r2SCAN predicts that tetragonal magnesium cadmium manganese telluride MgCd2MnTe4 in I-4 has a maximum local magnetic moment of 4.41 μ_B, a magnetization of 0.00 T and a FM stabilisation energy against the most favourable competing order of -6 meV per magnetic atom. a Pourbaix diagram (r2SCAN, with tabulated energies of ions and oxides) predicts that orthorhombic tantalum vanadium aluminum boride TaVAl2B8 in Pmma (pH: 7) has a thermodynamic driving force for aqueous decomposition at pH 7 and a potential of 0 V of 2.90 eV/atom, a mole fraction of constituent elements other than O and H leached or evolved as gas at 0 V, pH 7 of 67 % and a PBR based on oxygen-containing solid products (pH 7, 0 V) of 1.6. r2SCAN predicts that orthorhombic scandium ruthenium telluride Sc8Ru7Te2 in Pma2 has a ΔEf of -0.6 eV/atom. r2SCAN+rVV10 gives cubic La3AsTe3 in P213 a magnetic moment per atom of 0.0 μB per atom. HSEsol predicts that orthorhombic CsTbTeCl2 in Pnma (remark: 4f levels left out) has a theoretical bandgap energy of 2.6 eV. r2SCAN predicts that the (001) surface plane of triclinic Er10ZrCoNi7Bi11 in P1 (remark: on the first side of (001), with the saddle 0.02 eV below the gas) has a r2SCAN E_act for surface dissociation of CH4 (gas-phase initial state) of 0.00 eV. r2SCAN gives the (111) surface plane of orthorhombic Cd2InO2(BO3) in Pbam a surface energy γ of 1.0 J m-2. r2SCAN predicts that cubic Pt3Be intermetallic in Pm-3m has a ΔEf of -0.3 eV/atom. r2SCAN+U+rVV10 predicts that the (210) surface plane of trirutile copper(II) tantalate (remark: may be polar) has a surface energy γ of 1.5 J m-2. r2SCAN gives monoclinic Ni8Cu3Ga4Sn2Ge2 in Pm an Ead of H using r²SCAN of -0.84 eV. r2SCAN predicts that monoclinic lithium nickel germanide LiNi16Ge15 in Pm has a shear modulus of 61 GPa and an E-modulus of 161 GPa. r2SCAN+rVV10 predicts that trigonal La7Ni4Sb3Te6 in P31m has a shear modulus of 21 GPa and an E-modulus of 55 GPa. r2SCAN gives Sr2Fe4GeAs3 in Pmn21 a magnetic moment per atom of 0.1 μB per atom. r2SCAN+U predicts that orthorhombic chromium vanadium oxide CrVO3 in Ibca (remark: the magnetic order is undecided) has a magnetic moment per atom of 0.6 μB per atom. r2SCAN gives the (411) surface plane of tetragonal nickel silicide Ni8Si in I4/mmm a surface energy γ of 2.3 J m-2. r2SCAN predicts that the (111) surface plane of cubic silver copper oxide AgCu6O8 in Fm-3m (slab: large) has an Ead of F using r²SCAN of 0.16 eV. r2SCAN predicts that a neutral Ni vacancy in Ti6Ni17Ge4Si3 in I4/mmm (Ni-rich) has an E_f of 0.7 eV. r2SCAN+rVV10, against HSE06's band edges predicts that substitutional Mg on the Sc site in triclinic BiSc4IrSb4I30 in P1 has an acceptor ionisation energy (EA − EV) of 0.57 eV, a depth of the defect's deepest level from the nearer band edge of 0.57 eV, a photon energy ħω_max at the maximum of the defect emission band of 1.90 eV and a classical capture barrier of 3.41 eV. r2SCAN gives the (210) surface plane of orthorhombic yttrium palladium antimonide YPdSb in Pnma (remark: on (210), next to Pd and Y) an adsorption energy ΔE_ads of H2 dissociated into neighboring fragments, calculated with r2SCAN of -0.11 eV. r2SCAN+rVV10 gives the (010) surface plane of orthorhombic LiMgMnIn12Al2As16 in Fmm2 a surface energy γ of 0.7 J m-2. r2SCAN gives rhombohedral niobium vanadium carbide Nb4V3C6 in R3 a magnetic moment per atom of 0.0 μB per atom. r2SCAN gives orthorhombic magnesium titanium oxide Mg18Ti6O23 in Pmmm a bulk modulus of 176 GPa. r2SCAN gives monoclinic La2AsN in P21/m a ΔEf of -1.6 eV/atom. HSE06 predicts that monoclinic gallium zirconium oxide Ga4Zr3O12 in C2/m has a theoretical direct band gap of 4.99 eV, a theoretical band-gap energy (incl. SOC) of 4.97 eV, a density ρ of 5.34 g/cm^3 and an E_compound − E_competing phases of 50 meV per atom. In the lab, ZnGeP2 (chalcopyrite, I-42d) shows a density of 4.04 g/cm³ (298 K). r2SCAN gives tetragonal ZGP in I-4 a density ρ of 4.17 g/cm^3, an E_compound − E_competing phases of 7 meV per atom and an E_coh per atom of 3.31 eV/atom. r2SCANh predicts that PbLa3Mo6O24 in P1 has a theoretical direct band gap of 2.22 eV, a theoretical band-gap energy (incl. SOC) of 2.20 eV and a density ρ of 5.15 g/cm^3. HSEsol gives LaSbS3 in R3c a ΔEf of -1.3 eV/atom. r2SCAN predicts that the (20-21) surface plane of hexagonal Ag3Zn intermetallic in P63/mmc has a surface energy γ of 1.0 J m-2. r2SCAN gives orthorhombic magnesium zinc beryllium sulfide MgZn2Be3S6 in Pna21 a magnetic moment per atom of 0.0 μB per atom. r2SCAN predicts that La10Os7Ir3Si10 in Pmm2 has a theoretical bandgap energy of 0.0 eV. r2SCAN+rVV10 gives WF6 in Pnma a magnetic moment per atom of 0.0 μB per atom. r2SCAN predicts that orthorhombic tantalum vanadium oxide TaVO5 in Pnma has a magnetic moment per atom of 0.0 μB per atom.